Computed values

Q: What does LDA give for orthorhombic intermetallic TiWRu₂ [Pmma, orthorhombic]?
A: The mean density of states in a window of roughly ±0.2 eV centred on E_F is 0.605 states/eV per atom.

Q: What does PBE give for Dy7Mn4HgGa12 [P4/m]?
A: The cell volume per atom is 20.1 Å³ per atom.

Q: What does PBE give for tetragonal titanium niobium nitride Ti₄NbN₅ [I4/m, tetragonal] ((001) biaxial strain, ε = -3%) (remark: doubtful: the k-mesh, or the interpolation on it, may be too coarse)?
A: The mean density of states in a window of roughly ±0.2 eV centred on E_F is 0.380 states/eV per atom.

Q: What does r2SCAN give for Hf3Zr2TiN6 [C2/m]?
A: The cell volume per atom is 11.4 Å³ per atom.

Q: What does PBE give for α-cristobalite SiO₂ [P4₁2₁2, tetragonal]?
A: The computed E_g^dir is 5.458 eV.
In experiments on SiO2 (P42/mnm), the optical gap is 8.75 eV (single crystal, 290 K, optical absorption threshold).

Task: estimate the PBEsol result for tetragonal Cd₅Se₂Te₃ [I4̄m2, tetragonal].
Answer: computed E_g^dir 0.443 eV

Task: estimate the LAK result for orthorhombic Ta₁₀Ge₃Si₃ [Fmm2, orthorhombic] (under uniaxial strain of +3% in the [001] direction).
Answer: mean density of states in a window of roughly ±0.4 eV centred on E_F 0.434 states/eV per atom, E(ε) − E(0) 13.99 meV per atom and uniaxial normal stress (compression negative) 8.716 GPa

Q: What does PET-MAD-S 1.6 (machine-learned potential) give for ZrTiO4 [Cmmm] (-1% biaxial strain in the (001) plane)?
A: The cell volume per atom is 11.5 Å³ per atom.